Simulation summary

We ran r²SCAN on fluorite CdF2 (under 12 GPa) and found that its atomic volume is 12.1 Å³/atom. Experiment gives CdF2 (Fm-3m) at ambient pressure a volume of 13.03 Å³/atom (diffraction).
When Nb3Zn [Pmm2, no. 25] is calculated with GGA-PBEsol, the lowest optical phonon frequency at Γ (imaginary shown as negative) is -116.6 cm-1.